| compound | space group | system | theory | remark | result | measured |
|---|---|---|---|---|---|---|
| rock-salt vanadium monocarbide | - | -2% biaxial strain in the (001) plane | DFT-PBEsol | - | average DOS within approximately ±0.2 eV of the Fermi level 0.519 states/eV per atom; average band velocity magnitude at EF 4.993 10⁵ m/s; E(ε) − E(0) 18.88 meV/atom; average in-plane stress (tensile positive) -17.95 GPa | - |
| tungsten phosphide | #187 | at 2.5 GPa | DFT-PBEsol | - | average DOS within approximately ±0.2 eV of the Fermi level 0.371 states/eV per atom; average band velocity magnitude at EF 6.980 10⁵ m/s | - |
| TaIrS4 | P2/m | - | DFT (LDA) | - | average DOS within approximately ±0.2 eV of the Fermi level 0.257 states/eV per atom | - |
| SrMn₂As₂ | #164 | -1% biaxial strain in the (0001) plane | DFT (LDA) | not the ground state | average DOS within approximately ±0.2 eV of the Fermi level 0.766 states/eV per atom; electron spin polarization in an energy window around EF 14.90 %; maximum site-projected spin moment 2.057 μ_B | unstrained SrMn2As2 (trigonal CaAl2Si2-type, P-3m1): ordered moment = 3.6 μB (for Mn, neutron diffraction) |
| Au₂ZnSnO₄ | #164 | - | DFT-PBEsol | - | average DOS within approximately ±0.2 eV of the Fermi level 0.614 states/eV per atom | - |
| PbSTe | - | two-dimensional crystal | DFT-PBE | - | average DOS within approximately ±0.2 eV of the Fermi level 0.950 states/eV per atom | - |
| TaWS₂Se₂ | - | two-dimensional crystal, +0.8% uniaxial strain in its plane, at right angles to a shortest lattice vector | DFT-r2SCAN | - | average DOS within approximately ±0.2 eV of the Fermi level 0.390 states/eV per atom; E(ε) − E(0) 0.627 meV/atom; in-plane uniaxial stress (+ tensile, − compressive) 0.907 N/m | - |
| A15 Mo₃Al | - | +2.4% biaxial strain in the (001) plane, other dimensions held | DFT-r2SCAN | - | average DOS within approximately ±0.2 eV of the Fermi level 0.471 states/eV per atom; E(ε) − E(0) 28.91 meV/atom; average in-plane stress (tensile positive) 12.27 GPa | - |
| Ba₂ZrRuO₆ | #12 | - | DFT-PBE | doubtful | average DOS within approximately ±0.2 eV of the Fermi level 0.182 states/eV per atom; electron spin polarization in an energy window around EF -45.22 % | - |
| PtNiSi₂ | #31 | at 12 GPa | DFT-PBE | - | average DOS within approximately ±0.2 eV of the Fermi level 0.275 states/eV per atom | - |
| RhAl₄ | #87 | - | WC | - | average DOS within approximately ±0.2 eV of the Fermi level 0.355 states/eV per atom | - |
| NaAg₄Sb₂ | #166 | +1.5% uniaxial strain along [1-100] | rev-vdW-DF2 | - | average DOS within approximately ±0.2 eV of the Fermi level 0.310 states/eV per atom; E(ε) − E(0) 0.581 meV/atom; applied uniaxial stress (σ > 0 for tension) 0.519 GPa | - |